Computed values

formula, space group, experimental value, theory, result
V3LaO9, No. 11, -, DFT-HSE06, "computed smallest direct band-gap energy E_g,dir 4.22 eV"
InNHF, Pca21, -, HSE06+D3, "computed smallest direct band-gap energy E_g,dir 2.28 eV; ρ 5.56 g/cm³"
SnO (tin(II) oxide), No. 130, "SnO (P4/nmm): smallest direct gap = 2.27 eV, band gap = 0.7 eV; SnO (tetragonal, PbO (red) type, P4/nmm): density = 6.25 g/cm³", HSE06+D3, "computed smallest direct band-gap energy E_g,dir 1.52 eV; computed SOC-corrected band gap 1.44 eV; ρ 5.91 g/cm³; decomposition energy (negative if stable) 147 meV/atom"
NH4C2HO4N6, No. 14, -, DFT-HSE06, "computed smallest direct band-gap energy E_g,dir 3.29 eV"
CH3NH3TlGe2Cl6, No. 1, -, DFT-HSE06, "computed smallest direct band-gap energy E_g,dir 3.80 eV"
InAsO4 (indium orthoarsenate), No. 82, -, DFT-HSE06, "computed smallest direct band-gap energy E_g,dir 5.12 eV; computed SOC-corrected band gap 4.78 eV; ρ 3.54 g/cm³; decomposition energy (negative if stable) 75 meV/atom"
CsAs2S3, No. 44, -, DFT-HSE06, "computed smallest direct band-gap energy E_g,dir 2.73 eV"
BeSi4O9, No. 5, -, HSEsol, "computed smallest direct band-gap energy E_g,dir 7.71 eV; ρ 2.68 g/cm³; decomposition energy (negative if stable) 26 meV/atom"
CaMg2N2 (calcium magnesium nitride), No. 164, "band gap = 3.25 eV (powder, optical reflectance)", DFT-HSE06, "computed smallest direct band-gap energy E_g,dir 3.27 eV; ρ 2.97 g/cm³; decomposition energy (negative if stable) -46 meV/atom"
KBa5BiZn3Ge5O21, No. 4, -, DFT-HSE06, "computed smallest direct band-gap energy E_g,dir 4.32 eV"
VO (vanadium(II) oxide), No. 148, -, DFT-r2SCAN, "computed smallest direct band-gap energy E_g,dir 0.37 eV"
Al4ScRbCTeSe5, No. 8, -, DFT-r2SCAN, "computed smallest direct band-gap energy E_g,dir 1.61 eV"